URhSn₅ in P4/mmm, tetragonal / r²SCAN / formation energy per atom -0.21 eV atom⁻¹
GdSH in P4/nmm / LDA / maximum atom-resolved spin moment 6.898 μB
HfGeSi₂O₈ in I4̄m2, tetragonal / SevenNet-l3i5+D3(BJ) (machine-learned potential) (remark: without LO-TO splitting) / ω_max(Γ) 1068 cm-1
Ti5Pd2NiSi8 in Pm, +2% biaxial strain in the (001) plane, other dimensions held / r²SCAN / avg. NN distance r_NN 2.481 angstrom / distance from nickel to the closest atom in its first coordination shell 2.449 angstrom / longest Ni bond length in the first coordination shell 2.533 angstrom
Zr6PdSn in P3 / r²SCAN / density 7.512 g/cc / avg. NN distance r_NN 2.837 angstrom / cell length a 7.853 angstrom / unit-cell parameter c 9.592 angstrom / average Zr-site bond length (first coordination sphere) 3.190 angstrom
MgCd3S3Se in Pmm2 / SCAN+rVV10 (remark: doubtful: it includes the strain energy of another functional's geometry) / energy relative to the ordered Pmmm structure -4.586 meV per atom
C6H12Te2 in P-1 / rVV10 / computed band gap E_g 0.67 eV
FeCo₃Pt in P2₁/m, monoclinic, under biaxial strain of +0.75% in the (001) plane / EAM (force field) / average volume per atom 11.8 A^3/atom
InGaSSe in Pmn21 / GLLB-SC / computed band gap E_g 2.50 eV
Li2Ge4O9 in Pca21 / PBEsol / formation energy per atom -1.83 eV atom⁻¹
ordered MgS₀.₁₂₅Se₀.₈₇₅ in P3m1, trigonal, (0001) in-plane biaxial strain of -4.5%, no out-of-plane cell relaxation / evGW0@r²SCAN / computed E_g^dir 4.745 eV
beta-indium monoselenide / HSE06+D3 / computed E_g^dir 1.276 eV; vs measured: band gap = 1.34 eV (as the energy of the lowest free exciton, at 17 K, by optical absorption, on a single crystal)
MgY₂Pd₃ in P4/mmm, tetragonal / PET-OMat-S (machine-learned potential) / lowest optical phonon frequency at Γ (imaginary shown as negative) 65.53 cm-1
ZnTa₄In₅ in P4/mmm, tetragonal / r²SCAN / density 11.63 g/cc / avg. NN distance r_NN 2.928 angstrom / cell length a 2.928 angstrom / unit-cell parameter c 22.72 angstrom / Ta-site bond length averaged over the 12 nearest neighbours 3.020 angstrom
Ti₃V₂C₃N₂ in I4/mmm, tetragonal / PBEsol / stiffness matrix element C33 618.1 GPa / stiffness matrix element C44 189.8 GPa / Poisson's ratio ν_H in the Hill approximation 0.209 / polycrystalline longitudinal sound velocity 10.28 km s⁻¹ / shear sound speed (polycrystalline) 6.231 km s⁻¹ / Debye temperature from elastic constants 978.5 K
In₄AlNSb₄ in R3m, rhombohedral / r²SCAN / computed band gap E_g 0.00 eV
Ru₃Ni₅ in Cmmm, orthorhombic / SevenNet-l3i5 (machine-learned potential) (remark: without LO-TO splitting) / ω_max(Γ) 278 cm-1
Sr₂Bi₂O₂Se₃ in C2/m, monoclinic, (001) in-plane biaxial strain of +3%, no out-of-plane cell relaxation / r²SCAN / computed E_g^dir 1.490 eV
sodium bismuth tungstate in C2/m, monoclinic / HSE06 / computed E_g^dir 4.275 eV; vs measured: NaBiW2O8 (alloy, I41/a): band gap = 3.5 eV (300 K, optical transmission)
BaAgAl₂ in R3̄m, rhombohedral / HSE06 / Debye temperature from elastic constants 257.0 K
Au₄Ag₂Cd₃ in C2/m, monoclinic / r²SCAN / formation energy per atom -0.13 eV atom⁻¹
lutetium orthophosphate in I4₁/a, tetragonal / HSE06 / formation energy per atom -3.12 eV atom⁻¹; vs measured: LuPO4 (I41/amd): formation enthalpy = -1956 kJ/mol (powder, 298.15 K, oxide-melt solution calorimetry)
C15b MgYNi₄ / LDA / average volume per atom 13.2 A^3/atom
Fe2Pt7 in P-31m, +1% uniaxial strain along [0001] / PBEsol / energy relative to the unstrained structure 1.365 meV per atom / uniaxial stress σ (positive in tension) 2.889 GPa